Simulation summary

## Al2BPAs2 [P3m1, no. 156], -0.5% biaxial strain parallel to (0001)
r2SCAN results
total energy per atom referenced to zero strain: 0.557 meV/atom
avg. in-plane stress (+ = tension): -0.917 GPa

## Ag2AlF5 (silver aluminum fluoride) [Immm, no. 71]
PBEsol results
minimum optical phonon frequency ω_min at the Γ point (imaginary modes negative): 75.10 cm-1
average high-frequency dielectric constant: 2.926
directionally averaged long-wavelength refractive index: 1.710

## La3FeRu2Co6 [C2/m]
AM05 results
DOS within ~0.4 eV of EF: 1.168 states/eV per atom
spin polarisation in the vicinity of the Fermi level: -33.73 %
largest on-site spin moment: 2.227 μB

## molybdenum diboride (MoB2) [I41/amd, no. 141]
MACE-MPA-0 (machine-learned potential) results
Hill shear modulus: 140.9 GPa
Hill-averaged Young's modulus: 366.7 GPa
single-crystal elastic constant C11: 489.5 GPa
single-crystal elastic constant C12: 257.0 GPa
single-crystal elastic constant C13: 174.8 GPa
single-crystal elastic constant C33: 570.6 GPa
expt.: MoB2 (phase not stated): Young's modulus = 569 GPa

## La3PdAl3Si2 (lanthanum palladium aluminum silicide) [P-62m, no. 189]
PET-OMat-S (machine-learned potential) results
atomic volume: 22.2 Å3/atom

## Ba2SrInO [P4/mmm]
PBEsol results
single-crystal elastic constant C33: 65.07 GPa
single-crystal elastic constant C44: 26.68 GPa
Drude plasma energy ħω_p averaged over directions: 2.938 eV
in-plane Drude plasma frequency: 2.795 eV
ħω_p,c: 3.205 eV
direction-averaged ρλ: 21.47 10⁻¹⁶ Ω m²

## infinite-layer CuCaO2, uniaxial [110] strain of +0.75%
r2SCAN results
DOS within ~0.2 eV of EF: 0.174 states/eV per atom
mean carrier speed at the Fermi energy: 6.778 10⁵ m/s
total energy per atom referenced to zero strain: 0.675 meV/atom
uniaxial stress (+ tensile, − compressive): 2.492 GPa

## Sc3ZnN (scandium zinc nitride) [P63/m, no. 176]
PBEsol results
single-crystal elastic constant C33: 188.4 GPa
single-crystal elastic constant C44: 12.48 GPa
Poisson's ratio (Voigt–Reuss–Hill average): 0.326

## In2AlN3 (indium aluminum nitride) [Pm, no. 6]
HISS results
calculated energy band gap: 2.33 eV

## HfNbTi2C4 (hafnium niobium titanium carbide) [P2/m, no. 10]
PBEsol results
DOS within ~0.2 eV of EF: 0.247 states/eV per atom
Hill shear modulus: 202.5 GPa
Hill-averaged Young's modulus: 487.4 GPa
Poisson's ratio (Voigt–Reuss–Hill average): 0.203
aggregate compressional wave velocity VP: 8.240 km/s
transverse elastic wave velocity in the polycrystal: 5.029 km/s

## TaB [Cmcm], +1.5% shear strain between [100] and [010]
revTPSS results
DOS within ~0.2 eV of EF: 0.211 states/eV per atom
mean carrier speed at the Fermi energy: 6.572 10⁵ m/s

## La2CoCuC (lanthanum cobalt copper carbide) [P4/mmm, no. 123]
HSE06 results
remark: without LO-TO splitting
highest Γ-point phonon frequency: 726 cm-1

## Ti6Ga2C (titanium gallium carbide) [P4/mmm, no. 123], uniaxial [001] strain of +1%
PBEsol results
minimum optical phonon frequency ω_min at the Γ point (imaginary modes negative): 137.1 cm-1

## Ta2WVC4 [Cmmm]
r2SCAN results
atomic volume: 10.5 Å3/atom

## tetragonal lead tungstate, I41/a before relaxation
DSH results
calculated smallest valence-to-conduction band gap at the same k-point: 5.377 eV
expt.: optical gap = 4.3 eV (exciton peak from polarized reflectivity)

## HfAg2SeTe2 [Cmc21, no. 36]
PBEsol results
remark: without LO-TO splitting
highest Γ-point phonon frequency: 222 cm-1

## Rb3TeF [Pm-3m]
PBEsol results
atomic volume: 32.7 Å3/atom

## Pb2NiF6 (lead nickel fluoride) [P-3, no. 147]
HSE06 results
average electron effective mass: 1.37 m_0

## 2H-gold
HSE12s results
DOS within ~0.2 eV of EF: 0.241 states/eV per atom
mean carrier speed at the Fermi energy: 16.11 10⁵ m/s

## La2MgGeO6 [R-3, no. 148], at p = 15 GPa
r2SCAN results
minimum optical phonon frequency ω_min at the Γ point (imaginary modes negative): 46.20 cm-1

## strontium scandate (SrSc2O4) [Ama2, no. 40], +1% biaxial strain parallel to (010)
r2SCAN results
distance from strontium to the furthest atom in its first coordination sphere: 2.769 Å
perpendicular strain ε⊥ along the (010) normal: -0.965 %

## double perovskite LuBa2SbO6
HSE06 results
calculated smallest valence-to-conduction band gap at the same k-point: 5.341 eV

## Zn2PCl2 [C2/m, no. 12], using the Hg2PCl2 cell parameters
r2SCAN results
minimum optical phonon frequency ω_min at the Γ point (imaginary modes negative): -59.20 cm-1
average high-frequency dielectric constant: 5.127
directionally averaged long-wavelength refractive index: 2.264

## BaAuSn intermetallic [P63/mmc, no. 194], ε_biax = +1.5% in the (11-20) plane, all other strains zero
HSEsol results
DOS within ~0.2 eV of EF: 0.827 states/eV per atom
total energy per atom referenced to zero strain: 3.825 meV/atom
avg. in-plane stress (+ = tension): 1.306 GPa